DFT results

compound, symmetry, system, functional, ionisation energy [eV], experiment
WS2 (tungsten disulfide), "P6_3/mmc, #194", "sheet, 2L", GGA-PBE, 5.3, "WS2 (R3m): ionisation energy = 5.74 eV (film, 1 layer)"